Calculated properties

- tetragonal Ag2AlAsSe4 (space group I-4, #82): r2SCAN meta-GGA n_o 3.006, n (E ∥ c) 2.974
- tetragonal copper indium diselenide (CuInSe2) (space group I-42m, #121): r2SCAN and r2SCAN+rVV10 n_o 2.628, n (E ∥ c) 2.649; vs experiment: CuInSe2 (I-42d): refractive index 2.95 (at 1378 nm, along c, spectroscopic ellipsometry); CuInSe2 (chalcopyrite, I-42d): refractive index 2.937 (single crystal, at 1378 nm, in the basal plane, 300 K, spectroscopic ellipsometry)
- trigonal ordered Mg0.5Zn0.5O (space group P3m1, #156): r2SCAN meta-GGA n_o 1.905, n (E ∥ c) 1.941
- tetragonal Sr4SbAsO (space group I4mm, #107): r2SCAN meta-GGA n_o 2.647, n (E ∥ c) 2.582
- Ag2CdSnS4 (space group Pc): r2SCAN meta-GGA refractive index for polarisation parallel to the b-axis 2.554, n (E ∥ z) 2.558, refractive index for light polarized along the a axis 2.595
- monoclinic Cu2Al2Te3Se (space group C2, #5): r2SCAN meta-GGA refractive index for light polarized at θ = 27° from z and φ = 0° from x 2.865, refractive index for polarisation parallel to the b-axis 2.868, refractive index for light polarized at θ = 63° from z and φ = 180° from x 2.884
- Sr-åkermanite (Sr2MgSi2O7) (space group P-421m): r2SCAN meta-GGA n_o 1.643, n (E ∥ c) 1.656
- trigonal Y3Ga5SnO14 (space group P321, #150): r2SCAN meta-GGA n_o 1.917, n (E ∥ c) 1.960
- monoclinic Zn4V2O9 (space group P2_1, #4): r2SCAN meta-GGA refractive index for light polarized at θ = 71° from z and φ = 180° from x 2.046, refractive index for polarisation parallel to the b-axis 2.056, refractive index for light polarized at θ = 19° from z and φ = 0° from x 2.094
- chalcopyrite Ga2AsP (space group I-42d): r2SCAN meta-GGA n_o 3.218, n (E ∥ c) 3.213
- Pr3WO6(BO3) (space group P63): r2SCAN meta-GGA n_o 2.031, n (E ∥ c) 2.048
- defect chalcopyrite CdAl2Se4 (space group I-4): r2SCAN meta-GGA n_o 2.375, n (E ∥ c) 2.353
- tetragonal Ca4Al6CrO16 (space group I-4, #82): r2SCAN meta-GGA n_o 1.629, n (E ∥ c) 1.632
- tetragonal La2MgO2Se2 (space group P-4m2, #115): r2SCAN meta-GGA n_o 2.303, n (E ∥ c) 2.227
- monoclinic Be2Sn2AsP3 (space group C2, #5): r2SCAN meta-GGA refractive index for light polarized at θ = 78° from z and φ = 0° from x 3.125, refractive index for polarisation parallel to the b-axis 3.227, refractive index for light polarized at θ = 12° from z and φ = 180° from x 3.239
- triclinic Pb4Zr2Ta2O13 (space group P1, #1): r2SCAN meta-GGA refractive index for light polarized at θ = 87° from z and φ = −1° from x 2.326, refractive index for light polarized at θ = 56° from z and φ = −93° from x 2.331, refractive index for light polarized at θ = 34° from z and φ = 93° from x 2.366
- orthorhombic Bi2GeO5 (space group Cmc2_1, #36): r2SCAN meta-GGA refractive index for light polarized along the a axis 2.145, refractive index for polarisation parallel to the b-axis 2.217, n (E ∥ c) 2.234
- KF·2H2O (space group Pmc21): r2SCAN and r2SCAN+rVV10 refractive index for light polarized along the a axis 1.381, refractive index for polarisation parallel to the b-axis 1.374, n (E ∥ c) 1.387; vs experiment: refractive index 1.352 (at 589 nm)
- orthorhombic ordered Ga0.5Al0.5N (space group Pmc2_1, #26): r2SCAN meta-GGA refractive index for light polarized along the a axis 2.171, refractive index for polarisation parallel to the b-axis 2.168, n (E ∥ c) 2.203
- orthorhombic ZnBeTe2 (space group Pmc2_1, #26): r2SCAN and r2SCAN+rVV10 refractive index for light polarized along the a axis 2.676, refractive index for polarisation parallel to the b-axis 2.697, n (E ∥ c) 2.723
- orthorhombic bromine nitrate (NO3Br) (space group P2_12_12_1, #19): r2SCAN meta-GGA refractive index for light polarized along the a axis 1.564, refractive index for polarisation parallel to the b-axis 1.533, n (E ∥ c) 2.403
- hexagonal BaCa2Y6O12 (space group P-6, #174): r2SCAN meta-GGA n_o 1.969, n (E ∥ c) 2.001
- 2H-aluminum phosphide: r2SCAN meta-GGA n_o 2.698, n (E ∥ c) 2.752; vs experiment: AlP (F-43m): refractive index 2.97 (at the band-gap energy); AlP (zincblende, F-43m): refractive index 3 (300 K)
- rhombohedral zinc selenide (ZnSe) (space group R3m, #160): r2SCAN meta-GGA n_o 2.511, n (E ∥ c) 2.526; vs experiment: ZnSe (F-43m): refractive index 2.62 (average index), refractive index 2.43 (IR window material)
- orthorhombic SrCaGa4O8 (space group Imm2, #44): r2SCAN meta-GGA refractive index for light polarized along the a axis 1.775, refractive index for polarisation parallel to the b-axis 1.828, n (E ∥ c) 1.822
- CrO3 (space group Ama2): r2SCAN and r2SCAN+rVV10 refractive index for light polarized along the a axis 2.277, refractive index for polarisation parallel to the b-axis 1.897, n (E ∥ c) 1.826; vs experiment: CrO3 (Ama2): refractive index 1.874 (film, at 564 nm)
- monoclinic BaMo2TeO9 (space group P2_1, #4): r2SCAN meta-GGA refractive index for light polarized at θ = 21° from z and φ = 180° from x 2.008, refractive index for light polarized at θ = 69° from z and φ = 0° from x 2.097, refractive index for polarisation parallel to the b-axis 2.140
- La3CuGeS7 (space group P63): r2SCAN meta-GGA n_o 2.606, n (E ∥ c) 2.557
- betaII-lithium orthovanadate: r2SCAN meta-GGA refractive index for light polarized along the a axis 1.755, refractive index for polarisation parallel to the b-axis 1.723, n (E ∥ c) 1.773
- triclinic BaAu2SiSe3S (space group P1, #1): r2SCAN and r2SCAN+rVV10 refractive index for light polarized at θ = 30° from z and φ = 86° from x 2.438, refractive index for light polarized at θ = 60° from z and φ = −84° from x 2.541, refractive index for light polarized at θ = 86° from z and φ = −177° from x 2.719
- tetragonal Sc2VO4(AsO4) (space group I-4m2, #119): r2SCAN meta-GGA n_o 1.997, n (E ∥ c) 2.179
- orthorhombic Ag2GeSeS2 (space group Cmc2_1, #36): r2SCAN meta-GGA refractive index for light polarized along the a axis 2.681, refractive index for polarisation parallel to the b-axis 2.788, n (E ∥ c) 2.949